crystal  symmetry  system  method  remark  result  measured
Sn3S2Se4  -  sheet  PBE+D3  doubtful  VBM depth below vacuum 6.20 eV  -
SnGeO4(0 1 0) slab  Cmmm, no. 65  13.1 Å thick  PBE  -  VBM depth below vacuum 7.64 eV  -
CdZnS2  R3m  Au substituting for Zn, 1 in 7  PBEsol  -  energy of substitution 2.54 eV  -
Mg4SiGe  P4/mmm, no. 123  Li_Mg center, 1/16 substitution  PBE  doubtful: the moment doesn't fit the electron count, so bands are partly filled on this k-mesh  calculated highest occupied to lowest unoccupied eigenvalue gap 0.000 eV  -
BiVC2  P3m1, no. 156  isolated sheet, 1L  rev-vdW-DF2  doubtful: it includes the strain energy of another functional's geometry  formation energy from the elements 0.82 eV/atom  -
In2S3  R-3c  (0001) surface, 11.7 Å film  rSCAN  -  calculated electronic band gap 1.21 eV  bulk In2S3 (I41/amd): band gap = 2.12 eV (powder, optical characterisation)
SnSi5C6  P3m1, no. 156  neutral V_Si center (site 2 of 5), 36 atoms per supercell, pure elements as reference  revPBE  doubtful: it includes the strain energy of another functional's geometry  formation energy 6.81 eV  -
MgHf2O5(0 0 1) slab  Cmcm, no. 63  15.5 Å thick  r2SCAN  -  electron affinity χ 1.42 eV  -
Na2ZnHgH6  Fm-3m, no. 225  -  r2SCAN  -  average volume per atom 11.0 A^3/atom  -
TaNbN  P3m1, no. 156  C_N center, 1/9 substitution  PBEsol  -  energy of substitution 0.87 eV  -
beta-iron monoboride(0 0 1) slab  Pnma, no. 62  6.0 Å thick  PBEsol  -  calculated electronic band gap 0.00 eV  bulk FeB (Pnma): band gap = 0 eV (a metal, no gap)
CuGaPCl  R3m, no. 160  -  PBE  -  formation energy from the elements -0.43 eV/atom  -
Mn2Ru3  Immm, no. 71  -  PBE  not the ground state  cell length a 2.658 Å; lattice parameter b 3.694 Å; lattice parameter c 13.26 Å; crystal density 10.54 g/cm^3; mean nearest-neighbour distance 2.614 Å; min. internuclear distance 2.602 Å  -
Hf2Zr2C3N  R3m, no. 160  neutral C_N center, 32 atoms per supercell, pure elements as reference  r2SCAN  -  formation energy 1.94 eV  -
Ag  R-3m  (0001) surface, 14.2 Å film  PBEsol  -  specific surface energy 1.01 J m⁻²  Ag (Fm-3m): mean surface energy = 1.14 J/m²
nickel monoaluminide  Cmmm, no. 65  Pd_Ni center, 6.25% Pd doping, -2% biaxial strain in the (110) plane  PBE  -  near-Fermi-level density of states (DOS, window half-width ≈ 0.4 eV) 0.421 states/eV per atom  -